Calculated properties

Crystal	Symmetry	Functional	Volume per atom [Å³/atom]	experiment
Pd<sub>4</sub>Mg	Cmmm, No. 65	r²SCAN	15.1	-
V<sub>4</sub>Mg<sub>2</sub>B<sub>10</sub>F	C2/m, No. 12	r²SCAN	8.8	-
La<sub>13</sub>K<sub>11</sub>N<sub>2</sub>S<sub>23</sub>	Pm, No. 6	r²SCAN	27.9	-
Cd4Te3Se	I-42m	r²SCANh	33.6	-
V<sub>2</sub>RhScO<sub>8</sub>	C2/m, No. 12	r²SCAN+U	12.4	-
Mg2Ti3Se8	P213	r²SCAN	23.8	-
InNiEr	P-62m, No. 189	r²SCAN	19.4	-
Ga<sub>2</sub>Pt<sub>5</sub>Sc	P4/mmm, No. 123	r²SCAN	15.2	-
AlLaN<sub>2</sub>	P2<sub>1</sub>/c, No. 14	r²SCAN	14.7	-
Ni<sub>2</sub>Ti<sub>3</sub>Si<sub>3</sub>	Cmcm, No. 63	r²SCAN	13.5	-
Ru<sub>2</sub>Ba<sub>5</sub>O<sub>9</sub>I<sub>2</sub>	P6<sub>3</sub>mc, No. 186	r²SCAN+rVV10	21.6	-
pentavanadium octasulfide	C2/m, No. 12	r²SCAN	17.4	-
Ga<sub>2</sub>NiNaGe	I4mm, No. 107	r²SCAN	17.5	-
Ni<sub>5</sub>Sc	F-43m, No. 216	r²SCAN	12.2	Ni5Sc (P6/mmm): volume = 12.34 Å³/atom (diffraction)
Zn<sub>23</sub>Pd<sub>3</sub>	R3m, No. 160	r²SCAN	14.1	-
baria	P6<sub>3</sub>/mmc, No. 194	GGA-PBEsol	20.3	-